According to r2SCAN and r2SCAN+rVV10, SrGe2S5 in Fd-3m, No. 227 (remark: has imaginary modes) has an electronic permittivity of 4.87, a refractive index of 2.21, a birefringence of 0.000, a reflectance below the gap of 0.142, an electronic polarisability of 26.5 Å³ per formula unit and a highest polar longitudinal frequency of 459 cm-1. At the HSE06 hybrid DFT level, double perovskite CaSr2TeO6 shows an electronic permittivity of 3.31, a refractive index of 1.82, a birefringence of 0.009, a reflectance below the gap of 0.085 and an electronic polarisability of 14.5 Å³ per formula unit. At the HSE06 hybrid DFT level, Cr2MnSe4 in C2/m, No. 12 shows an electronic permittivity of 10.0, a refractive index of 3.17, a birefringence of 0.339, a reflectance below the gap of 0.271 and an electronic polarisability of 25.7 Å³ per formula unit. At the r2SCAN meta-GGA level, Ca2BaGe3O9 in P-1, No. 2 shows an electronic permittivity of 3.15, an ionic permittivity of 7.92, a refractive index of 1.77, a birefringence of 0.031, a reflectance below the gap of 0.078 and an electronic polarisability of 21.4 Å³ per formula unit. At the r2SCAN and r2SCAN+rVV10 level, Ba2SiTe2S2 in P21/m, No. 11 shows an electronic permittivity of 5.52, an ionic permittivity of 5.08, a refractive index of 2.35, a birefringence of 0.103, a reflectance below the gap of 0.162 and an electronic polarisability of 31.5 Å³ per formula unit. According to HSE06 hybrid DFT, Tb3CuSnS7 in P63 has an electronic permittivity of 6.68, a refractive index of 2.58, a birefringence of 0.015, a reflectance below the gap of 0.195 and an electronic polarisability of 40.2 Å³ per formula unit. At the HSE06 hybrid DFT level, Cu2Sr2TeSF2 in P4mm, No. 99 shows an electronic permittivity of 5.10, a refractive index of 2.26, a birefringence of 0.347, a reflectance below the gap of 0.149 and an electronic polarisability of 20.7 Å³ per formula unit. According to HSE06 hybrid DFT, Zn4SiS6 in Cc has an electronic permittivity of 5.36, a refractive index of 2.32, a birefringence of 0.023, a reflectance below the gap of 0.157 and an electronic polarisability of 30.7 Å³ per formula unit. At the HSE06 hybrid DFT level, K4PdP2S8 in P-1 shows an electronic permittivity of 3.83, a refractive index of 1.96, a birefringence of 0.277, a reflectance below the gap of 0.105 and an electronic polarisability of 44.0 Å³ per formula unit. According to HSE06 hybrid DFT, TiGeO4 in I-4m2, No. 119 has an electronic permittivity of 4.45, a refractive index of 2.11, a birefringence of 0.028, a reflectance below the gap of 0.127 and an electronic polarisability of 8.41 Å³ per formula unit. According to r2SCAN meta-GGA, GaZn3AgS5 in P1, No. 1 has an electronic permittivity of 5.70, an ionic permittivity of 2.96, a refractive index of 2.39, a birefringence of 0.028, a reflectance below the gap of 0.168 and an electronic polarisability of 29.7 Å³ per formula unit. According to HSE06 hybrid DFT, AgHfF6 in Fm-3m has an electronic permittivity of 2.16, a refractive index of 1.47, a birefringence of 0.000, a reflectance below the gap of 0.036 and an electronic polarisability of 9.87 Å³ per formula unit. At the PBEsol+U level, VTiO3 in R-3, No. 148 shows an electronic permittivity of 11.8, an ionic permittivity of 13.1, a refractive index of 3.43, a birefringence of 0.280, a reflectance below the gap of 0.301 and an electronic polarisability of 9.62 Å³ per formula unit. At the HSE06 hybrid DFT level, BiAgCa2S4 in Fmm2, No. 42 shows an electronic permittivity of 8.37, a refractive index of 2.89, a birefringence of 0.249, a reflectance below the gap of 0.236 and an electronic polarisability of 31.3 Å³ per formula unit. At the HSE06 hybrid DFT level, SrSi6N8 in Imm2, No. 44 shows an electronic permittivity of 4.19, a refractive index of 2.05, a birefringence of 0.051, a reflectance below the gap of 0.118 and an electronic polarisability of 21.7 Å³ per formula unit. At the r2SCAN meta-GGA level, BaCa2P2O8 in R-3, No. 148 shows an electronic permittivity of 3.04, an ionic permittivity of 9.56, a refractive index of 1.74, a birefringence of 0.013, a reflectance below the gap of 0.073 and an electronic polarisability of 15.8 Å³ per formula unit. According to r2SCAN and r2SCAN+rVV10, In2SiSeS2 in P-1, No. 2 has an electronic permittivity of 8.67, an ionic permittivity of 36.3, a refractive index of 2.95, a birefringence of 0.392, a reflectance below the gap of 0.243 and an electronic polarisability of 26.6 Å³ per formula unit. According to HSE06 hybrid DFT, RbCdN3O6 in R3, No. 146 has an electronic permittivity of 2.61, a refractive index of 1.62, a birefringence of 0.006, a reflectance below the gap of 0.055 and an electronic polarisability of 12.9 Å³ per formula unit. At the HSE06 hybrid DFT level, Cs2CrO4 in Pnma shows an electronic permittivity of 2.76, a refractive index of 1.66, a birefringence of 0.016, a reflectance below the gap of 0.062 and an electronic polarisability of 13.1 Å³ per formula unit. In experiments on Cs2CrO4 (Pnma), the refractive index is 1.762 (powder, at 589 nm, greatest principal value, grain immersion in white light). At the r2SCAN and r2SCAN+rVV10 level, Ba2GeSe4 in P21/m, No. 11 shows an electronic permittivity of 5.49, an ionic permittivity of 9.90, a refractive index of 2.34, a birefringence of 0.076, a reflectance below the gap of 0.162 and an electronic polarisability of 30.7 Å³ per formula unit. At the r2SCAN and r2SCAN+rVV10 level, LaMg3Bi3 in R-3 shows an electronic permittivity of 12.7, an ionic permittivity of 7.43, a refractive index of 3.56, a birefringence of 0.216, a reflectance below the gap of 0.316 and an electronic polarisability of 42.8 Å³ per formula unit. According to r2SCAN and HSE06, Sr2IrO8H8 in P21/c, No. 14 has an electronic permittivity of 3.02, an ionic permittivity of 5.22, a refractive index of 1.74, a birefringence of 0.030, a reflectance below the gap of 0.073 and an electronic polarisability of 17.4 Å³ per formula unit. At the HSE06 hybrid DFT level, MnSr4F10 in I4/m, No. 87 shows an electronic permittivity of 2.17, a refractive index of 1.47, a birefringence of 0.001, a reflectance below the gap of 0.036 and an electronic polarisability of 15.2 Å³ per formula unit. According to r2SCAN meta-GGA, Er2SrO4 in Pnma, No. 62 has an electronic permittivity of 3.84, an ionic permittivity of 13.6, a refractive index of 1.96, a birefringence of 0.047, a reflectance below the gap of 0.105 and an electronic polarisability of 11.5 Å³ per formula unit. According to r2SCAN meta-GGA, BiGa2AlO6 in C2/c (remark: has imaginary modes) has an electronic permittivity of 3.85, an ionic permittivity of 19.6, a refractive index of 1.96, a birefringence of 0.087, a reflectance below the gap of 0.105 and an electronic polarisability of 15.7 Å³ per formula unit. According to r2SCAN meta-GGA, ZnCdSi2As4 in I-4, No. 82 has an electronic permittivity of 11.3, an ionic permittivity of 2.05, a refractive index of 3.36, a birefringence of 0.016, a reflectance below the gap of 0.293 and an electronic polarisability of 33.6 Å³ per formula unit. According to r2SCAN+U and HSE06, tetragonal CoBiO3 has an electronic permittivity of 5.84, an ionic permittivity of 37.6, a refractive index of 2.42, a birefringence of 0.065, a reflectance below the gap of 0.172 and an electronic polarisability of 9.73 Å³ per formula unit. According to HSE06 hybrid DFT, FeCo3La4O12 in P-1, No. 2 has an electronic permittivity of 5.90, a refractive index of 2.43, a birefringence of 0.103, a reflectance below the gap of 0.174 and an electronic polarisability of 34.2 Å³ per formula unit. At the r2SCAN and r2SCAN+rVV10 level, Sn2SiS4 in P21/c, No. 14 shows an electronic permittivity of 7.32, an ionic permittivity of 14.6, a refractive index of 2.71, a birefringence of 0.162, a reflectance below the gap of 0.212 and an electronic polarisability of 27.7 Å³ per formula unit. According to HSE06 hybrid DFT, Al2Mg3N4 in C2/c, No. 15 has an electronic permittivity of 4.40, a refractive index of 2.10, a birefringence of 0.056, a reflectance below the gap of 0.125 and an electronic polarisability of 12.3 Å³ per formula unit. At the HSE06 hybrid DFT level, Na3As-type Na3Sb shows an electronic permittivity of 7.31, a refractive index of 2.70, a birefringence of 0.045, a reflectance below the gap of 0.212 and an electronic polarisability of 18.6 Å³ per formula unit. At the r2SCAN and r2SCAN+rVV10 level, TeSe5 in C2 shows an electronic permittivity of 12.9, an ionic permittivity of 2.30, a refractive index of 3.59, a birefringence of 0.800, a reflectance below the gap of 0.318 and an electronic polarisability of 31.9 Å³ per formula unit.